With r2SCAN, we obtain for α-K2CO3 a density of 2.353 g/cm³, a mean distance to the nearest neighbour of 1.788 Å, a lattice constant a of 5.754 Å, a lattice constant c of 6.803 Å and a mean distance from the K site to its 6 nearest neighbours of 2.773 Å. In the lab, it shows a = 5.66 Å (α, 773 K). In the lab, K2CO3 (monoclinic, P21/c) shows a density of 2.43 g/cm³ (given as specific gravity).
Calculations on Ti2PbSrO6 in P4/mmm, #123 (-1% biaxial strain in the (001) plane) with r2SCAN yield a volume of 12 Å³/atom.
Calculations on Ag2CaO2 in C2/c with PBE yield a density of 5.072 g/cm³, a mean distance to the nearest neighbour of 2.123 Å, a lattice constant a of 8.774 Å, a lattice constant b of 9.332 Å, a lattice constant c of 6.357 Å and a β of the conventional cell of 133.6 °.
Calculations on C15 TaCo2 in Fd-3m with PBE yield a volume of 13 Å³/atom. In the lab, it shows a volume of 12.59 Å³/atom (diffraction).
With PET-OMat-S (machine-learned potential), we obtain for Ni3Pt5Ge2Si6 in Pm, #6 (+2.4% uniaxial strain along [100], other dimensions held) an energy relative to the unstrained cell of 5.399 meV/atom and a uniaxial stress, positive in tension of 4.814 GPa.
With AM05, we obtain for VInC2 in R3m, #160 an electron effective mass of 0.72 m_e.
Calculations on wurtzite SiGe in P63mc with r2SCAN yield a formation energy of 0.0 eV/atom.
Calculations on MnTiSr2O6 in P4/mmm, #123 with PET-OMat-S (machine-learned potential) (remark: not the ground state) yield an elastic constant C44 of 105.0 GPa.
With WC, we obtain for Mn2SiTeO7 in Cm, #8 (-2.4% biaxial strain in the (001) plane) a largest spin moment on one atom of 3.584 μB.
Calculations on NiCoGeSi in P21, #4 (+2.4% uniaxial strain along [100], other dimensions held) with PBE yield a mean distance to the nearest neighbour of 2.361 Å, a shortest distance from Co to its first shell of neighbours of 2.317 Å and a longest distance from Co to its first shell of neighbours of 2.905 Å.
With LAK, we obtain for a sheet of GeSSe an ionization potential of 5.9 eV.
Calculations on Sb2Se3 in Pnma, #62 (+0.75% biaxial strain in the (100) plane) with PBE+D3(BJ) yield an energy relative to the unstrained cell of 0.717 meV/atom and a mean in-plane stress, positive in tension of 0.603 GPa.